First-principles data

Calculations on NaGeP [R3m, no. 160] with DFT-PBEsol yield a mean atomic volume of 21.4 Å3/atom.
With LAK, we obtain for ReSTe [F-43m, no. 216] a mean atomic volume of 22.6 Å3/atom. Measurements on it find a volume of 21.19 Å³/atom (diffraction).
Calculations on MgCdZnS3 [R3m, no. 160] (-2% uniaxial strain along [11-20]) with DFT (r2SCAN) yield a mean atomic volume of 22.3 Å3/atom.
With PET-OMat-S (machine-learned potential), we obtain for Ag2CdSiSSe3 [Cm, no. 8] a ΔH_f of -0.38 eV per atom.
Calculations on Cd2Hg2ZnS5 [R3m, no. 160] with PET-OMat-S (machine-learned potential) yield an incompressibility of 53 GPa.
With DFT (LDA), we obtain for TiPd2Zn [I4/mmm, no. 139] a DOS within ~0.4 eV of E_F of 0.765 states/eV per atom.
Calculations on SrPbP [P4/nmm, no. 129] with DFT-PBEsol yield a lowest Γ-point phonon frequency excluding acoustic modes (imaginary reported as negative) of 39.13 cm-1.
With rMS-RPBEl, we obtain for CaMgAgY [F-43m, no. 216] (+2.4% uniaxial strain along [110]) a mean atomic volume of 27.5 Å3/atom.
With DFT-PBEsol, we obtain for RbLiF2 [Cmcm] a computed band gap of 6.50 eV.
Calculations on Cd3PBrI2 [Pm] (+0.75% uniaxial strain along [010]) with DFT (r2SCAN) yield a computed minimum direct energy gap of 1.761 eV.
Calculations on SrTiPt2Ga [I-4m2, no. 119] with HISS yield a mean atomic volume of 20.0 Å3/atom.
With optPBE-vdW, we obtain for K6Hg3O [C2/m] (at 2 GPa) a mean atomic volume of 31.8 Å3/atom.
Calculations on BaNiCuSi [P6_3mc, no. 186] with DFT (r2SCAN) yield a phonon-limited basal-plane resistivity at room temperature of 12.62 μΩ-cm, a ρ_ph(300 K) along c of 226.7 μΩ-cm, an electron-phonon coupling constant λ of 0.335 and an electron mean free path at room temperature of 7.774 nm.
Calculations on In2GaAs3 [P3m1, no. 156] (on the lattice of In2GaP3) with DFT-PBEsol (remark: doubtful: the gap is so narrow that the bands may be crossed or inverted) yield a computed minimum direct energy gap of 0.098 eV.
Calculations on LaZnAl [Ima2, no. 46] with DFT-PBEsol yield a ΔH_f of -0.41 eV per atom.
With DFT (LDA), we obtain for RuWO4 [I4_1md, no. 109] (remark: doubtful: the cell and its end members may not have kept one structure) a mixing energy relative to RuO2 and WO2 in the P42/mnm structure of -115.8 meV per atom.
With hybrid DFT (HSE06), we obtain for InGaAlAs3 [Cm, no. 8] a computed minimum direct energy gap of 1.360 eV and a hole conductivity effective mass (directional harmonic mean) of 0.180 m₀.
With HISS, we obtain for Ge3C [R3m, no. 160] (-2.25% uniaxial strain along [11-20], other dimensions held) a DOS within ~0.2 eV of E_F of 0.057 states/eV per atom.
With DFT-PBEsol, we obtain for Y6BiO12 [R-3, no. 148] a DOS within ~0.4 eV of E_F of 0.577 states/eV per atom.
Calculations on Hf2TiS5Se [Cm, no. 8] with DFT (r2SCAN) yield a computed minimum direct energy gap of 0.695 eV.
Calculations on Sr2AsCl [R-3m] (+2% biaxial strain in the (0001) plane) with PBEsol+D3 yield a strain energy E_s of 4.114 meV per atom and an avg. in-plane stress (+ = tension) of 1.105 GPa.
Calculations on SnSi5 [I-4m2] with GW (G₀W₀@HSE06) yield a computed band gap of 0.96 eV.
Calculations on ZrPd2O6 [P-31m] with mBJ yield a computed minimum direct energy gap of 2.150 eV.
Calculations on KNaZn3O4 [Cm] with DD-RSH-CAM yield a computed minimum direct energy gap of 4.604 eV.